We ran mTASK on CdMgSe₂ (space group R3m) and found that its calculated band-gap energy is 3.2 eV.
When Hg₂S₄Si (space group I-4) is calculated with HSE06, the calculated band-gap energy is 2.2 eV.
We ran rev-vdW-DF2 on AgCuMgSe₂ (space group P2/c) and found that its calculated band-gap energy is 1.2 eV.
We ran HSE06 on ZnSnN₂ (zinc tin nitride) (space group I-42d) (on the lattice of ZnTiN2) and found that its calculated band-gap energy is 1.6 eV.
When orthorhombic indium vanadate (-0.8% uniaxial strain along [100]) is calculated with HSE06, the calculated band-gap energy is 4.7 eV.
When HgMg₄Te₅ (space group R3m) is calculated with r²SCAN, the calculated band-gap energy is 1.1 eV.
When PbSe₂Te₂Zn₃ (space group Cm) (on the lattice of CdZn3Se2Te2) is calculated with HSE06, the calculated band-gap energy is 1.4 eV.
When Ba₄PdPtSr₆ (space group C2/m) is calculated with SOGGA, the calculated band-gap energy is 0.0 eV.
When CuIn₆Ni₂Pd₃ (space group R-3) (on the lattice of Pd3CuAu2In6) is calculated with HSE06, the calculated band-gap energy is 0.0 eV.
We ran PBEsol on AlV₃ (space group Pm-3n) (+1.5% uniaxial strain along [110]) and found that its calculated band-gap energy is 0.0 eV. In experiments on unstrained AlV3 (A15, Pm-3n), the band gap is 0 eV (a metal, no gap).
When ilmenite-type CaPbO3 (space group R-3) is calculated with HISS+SOC, the calculated band-gap energy is 3.8 eV.
We ran HSE06 on KTaO₃ (potassium tantalate) (space group Pm-3m) and found that its calculated band-gap energy is 3.6 eV. In the lab, it shows a band gap of 3.5 eV (powder, diffuse reflectance).
We ran HSE06+D3(BJ) on AsGeSe (space group Pnna) and found that its calculated band-gap energy is 2.4 eV.
We ran HISS on Ag₅W (space group R32) and found that its calculated band-gap energy is 0.0 eV.
We ran HSE06 on Al₂CaPt₃ (space group P6/mmm) and found that its calculated band-gap energy is 0.0 eV.
We ran r²SCAN on Al₃As₂Sb (space group P3m1) (+1% biaxial strain in the (0001) plane) and found that its calculated band-gap energy is 1.1 eV.
We ran WC on S₂SeY₂ (space group Immm) (on the lattice of Sc2S2Se) and found that its calculated band-gap energy is 0.8 eV.
When cubic zinc sulfide (+1.6% biaxial strain in the (110) plane) is calculated with LDA, the calculated band-gap energy is 1.7 eV. In experiments on unstrained ZnS (zinc blende, F-43m), the band gap is 3.7 eV.
We ran r²SCAN on GaHNaP (space group P3m1) and found that its calculated band-gap energy is 2.3 eV.
We ran HSE06 on LuO₈V₂Y (space group I-4) and found that its calculated band-gap energy is 4.4 eV.
We ran r²SCAN on gamma-indium monoselenide (space group R3m) (-3% uniaxial strain along [1-100], other dimensions held) and found that its calculated band-gap energy is 1.1 eV. Measurements on unstrained InSe (γ, R3m) find a band gap of 1.26 eV (single crystal, 300 K, direct).
When Co₂MoW₅ (space group P-4m2) is calculated with PBEsol+DMFT, the calculated band-gap energy is 0.0 eV.
When CdO₆Zn₅ (space group R32) is calculated with GW (G₀W₀@PBEsol), the calculated band-gap energy is 1.9 eV.
We ran SCAN on SrCO3 (space group R3m) (+1.5% uniaxial strain along [0001]) and found that its calculated band-gap energy is 5.0 eV.
We ran PBEsol on Sr₂GeO₄ (strontium orthogermanate) (space group Ama2) and found that its calculated band-gap energy is 3.2 eV.
We ran PBE0-1/3+SOC on Pt2Ge2TeS (space group P21) (at 20 GPa) and found that its calculated band-gap energy is 2.0 eV.
When GePd₃Si₂Ti₃ (space group P-62m) is calculated with HSE06, the calculated band-gap energy is 0.0 eV.
We ran rev-vdW-DF2 on C₃SiTi₄ (space group Pmm2) and found that its calculated band-gap energy is 0.0 eV.
We ran r²SCAN on As₅Ga₆Sb (space group Cm) and found that its calculated band-gap energy is 0.4 eV.
We ran r²SCAN+rVV10 on PtZrSe3Te (space group P3m1) (on the lattice of HfZrSe3Te) and found that its calculated band-gap energy is 0.0 eV.
We ran GW (G₀W₀@PBE) on fcc gold and found that its calculated band-gap energy is 0.0 eV. In experiments on it, the band gap is 0 eV (a metal, no gap).
We ran HISS on AlZn₃ (space group C2/m) (+1% biaxial strain in the (010) plane) and found that its calculated band-gap energy is 0.0 eV.